Calculated properties

| Formula | Space group | Case | Method | Remark | Result | experiment |
|---|---|---|---|---|---|---|
| CdZnTe2 | R3m, #160 | substitutional Cu impurity at the Zn site (CuZn), on 1 of 7 sublattice sites | GGA-PBEsol | - | computed widest band gap in the vicinity of the Fermi level 0.742 eV; computed energy gap between occupied and unoccupied states 0.000 eV | - |
| stannite Cu2ZnSiTe4 | I-42m | Bi substituting for Zn, 1 in 4 | HSE | - | computed widest band gap in the vicinity of the Fermi level 0.249 eV; computed energy gap between occupied and unoccupied states 0.000 eV | undoped Cu2ZnSiTe4 (tetragonal, I-42m): band gap = 1.47 eV |
| ZnAl2GeN4 | I-42m, #121 | - | HSE | - | computed widest band gap in the vicinity of the Fermi level 4.249 eV; computed energy gap between occupied and unoccupied states 4.249 eV | - |
| dicalcium stannate (Ca2SnO4) | Pbam, #55 | substitutional Gd impurity at the Ca site (GdCa), on 1 of 8 sublattice sites | HSE | - | computed widest band gap in the vicinity of the Fermi level 3.881 eV; computed energy gap between occupied and unoccupied states 0.000 eV | undoped Ca2SnO4 (Pbam): band gap = 5.05 eV |
| SrInP | P3m1, #156 | substitutional Zn impurity at the In site (ZnIn), on 1 of 9 sublattice sites | rVV10 | - | computed widest band gap in the vicinity of the Fermi level 0.223 eV; computed energy gap between occupied and unoccupied states 0.000 eV | - |
| K2AuSb | Cmcm, #63 | - | HSE | - | computed widest band gap in the vicinity of the Fermi level 1.457 eV; computed energy gap between occupied and unoccupied states 1.457 eV | - |
| post-perovskite MgGeO3 | Cmcm | Fe substituting for Ge, 1 in 6 | GGA-PBEsol | doubtful | computed widest band gap in the vicinity of the Fermi level 0.665 eV | undoped MgGeO3 (Pbca): optical gap = 5.68 eV (polycrystal, 295 K, diffuse reflectance) |
| Ga7P2As5 | I-4m2 | - | MN15 | - | computed widest band gap in the vicinity of the Fermi level 2.883 eV; computed energy gap between occupied and unoccupied states 2.883 eV | - |
| BiGaO3 | Pnma, #62 | - | DD-PBE0+SOC | - | computed widest band gap in the vicinity of the Fermi level 3.367 eV; computed energy gap between occupied and unoccupied states 3.367 eV | - |
| KGdPdO3 | C2/m, #12 | - | GGA-PBEsol | - | computed widest band gap in the vicinity of the Fermi level 0.557 eV; computed energy gap between occupied and unoccupied states 0.557 eV | - |
| Ga2TeS | Cm, #8 | substitutional Hg impurity at the Ga site (HgGa) (site 1 of 6), on 1 of 18 sublattice sites | vdW-DF3-opt2 | - | computed widest band gap in the vicinity of the Fermi level 0.711 eV; computed energy gap between occupied and unoccupied states 0.000 eV | - |
| SrClBr | P4/nmm, #129 | neutral Br self-interstitial (Br_i), 24 atoms/cell | HSE | - | computed widest band gap in the vicinity of the Fermi level 4.968 eV; computed energy gap between occupied and unoccupied states 0.319 eV; M_tot per cell 1 μB; highest spin moment of any atom 0.419 μB | - |
| SrYAgSe3 | P21/m, #11 | neutral Ag-on-Sr antisite (AgSr), 24 atoms/cell | r2SCAN+rVV10 | - | computed widest band gap in the vicinity of the Fermi level 1.234 eV; computed energy gap between occupied and unoccupied states 0.000 eV | - |
| Cd4SeTe3 | Pm | neutral Cd-on-Te antisite (site 4 of 6), 32-atom cell | HSE | - | computed widest band gap in the vicinity of the Fermi level 0.473 eV; computed energy gap between occupied and unoccupied states 0.473 eV | - |
| Ga2SeS | R-3m, #166 | neutral S vacancy defect (VS), 32 atoms/cell | LDA | - | computed widest band gap in the vicinity of the Fermi level 0.371 eV; computed energy gap between occupied and unoccupied states 0.371 eV | - |
| AgAl3As2Te2 | P-4m2 | - | HSE12s | - | computed widest band gap in the vicinity of the Fermi level 1.532 eV; computed energy gap between occupied and unoccupied states 1.532 eV | - |
| TlCuPSe3 | P21/c | - | DD-PBE0 | - | computed widest band gap in the vicinity of the Fermi level 2.305 eV; computed energy gap between occupied and unoccupied states 2.305 eV | - |
| CaGaAlS4 | C2/c | Co substituting for Ga, 1 in 6 | SCAN0 | doubtful: the step to a band edge, which was taken from another method's bands, may not hold here | computed widest band gap in the vicinity of the Fermi level 2.319 eV | - |
| Pb8S5Se3 | Pm, #6 | neutral Pb vacancy defect (VPb) (site 1 of 8), 32 atoms/cell | HSE | - | computed widest band gap in the vicinity of the Fermi level 0.793 eV; computed energy gap between occupied and unoccupied states 0.000 eV | - |
| In7GaSe7S | Pm, #6 | neutral In vacancy defect (VIn) (site 6 of 7), 32 atoms/cell | rVV10 | - | computed widest band gap in the vicinity of the Fermi level 0.280 eV; computed energy gap between occupied and unoccupied states 0.000 eV | - |
| MgCd7Se6Te2 | C2, #5 | - | GW (G0W0 from r2SCAN) | - | computed widest band gap in the vicinity of the Fermi level 1.564 eV; computed energy gap between occupied and unoccupied states 1.564 eV | - |
| Ga2Al5N7 | C2/m, #12 | substitutional O impurity at the N site (ON) (next to 5 Al and 1 Ga), 7.14% O-doped | mBJ | - | computed widest band gap in the vicinity of the Fermi level 3.957 eV; computed energy gap between occupied and unoccupied states 0.000 eV | - |
| Zn8SSe7 | P1, #1 | - | AM05 | - | computed widest band gap in the vicinity of the Fermi level 1.388 eV; computed energy gap between occupied and unoccupied states 1.388 eV | - |
| Y2S2Se | Immm, #71 | substitutional P impurity at the S site (PS), on 1 of 14 sublattice sites | HISS | doubtful | computed widest band gap in the vicinity of the Fermi level 1.575 eV | - |
| cinnabar-type cadmium(II) telluride | - | substitutional Bi impurity at the Te site (BiTe), on 1 of 12 sublattice sites | HSE | - | computed widest band gap in the vicinity of the Fermi level 0.660 eV; computed energy gap between occupied and unoccupied states 0.000 eV | undoped CdTe (cubic, F-43m): band gap = 1.45 eV |
| AlB2P2As | P21, #4 | neutral P vacancy defect (VP) (next to 4 B), 48 atoms/cell | DSH | - | computed widest band gap in the vicinity of the Fermi level 0.308 eV; computed energy gap between occupied and unoccupied states 0.308 eV; M_tot per cell 1 μB; highest spin moment of any atom 0.303 μB | - |
| ZnSnGe2O7 | C2, #5 | substitutional Si impurity at the Sn site (SiSn), on 1 of 4 sublattice sites | r2SCAN+D3(BJ)-ATM | - | computed widest band gap in the vicinity of the Fermi level 2.994 eV; computed energy gap between occupied and unoccupied states 2.994 eV | - |
| Rb2Cu2ZrS4 | P-1, #2 | substitutional Ba impurity at the Rb site (BaRb), on 1 of 6 sublattice sites | r²SCAN | - | computed widest band gap in the vicinity of the Fermi level 0.252 eV; computed energy gap between occupied and unoccupied states 0.000 eV | - |
| BaGaSnH | P3m1, #156 | - | HSE | - | computed widest band gap in the vicinity of the Fermi level 0.823 eV; computed energy gap between occupied and unoccupied states 0.823 eV | - |
| Cu3VS2Te2 | Cmm2, #35 | neutral Cu vacancy defect (Va_Cu) (site 1 of 2), 32 atoms/cell | r2SCAN+D3(BJ) | - | computed widest band gap in the vicinity of the Fermi level 0.657 eV; computed energy gap between occupied and unoccupied states 0.000 eV | - |
| RbLiBr2 | P4/nmm, #129 | substitutional Se impurity at the Br site (SeBr) (6-fold site), on 1 of 16 sublattice sites | HSE | doubtful: the cell's symmetry or starting geometry may have kept it from a lower structure | computed widest band gap in the vicinity of the Fermi level 3.697 eV; computed energy gap between occupied and unoccupied states 0.000 eV | - |
| CdGa2Se2Te2 | C2, #5 | substitutional As impurity at the Te site (AsTe), on 1 of 10 sublattice sites | HSE | - | computed widest band gap in the vicinity of the Fermi level 1.150 eV; computed energy gap between occupied and unoccupied states 1.150 eV; M_tot per cell 1 μB; highest spin moment of any atom 0.427 μB | - |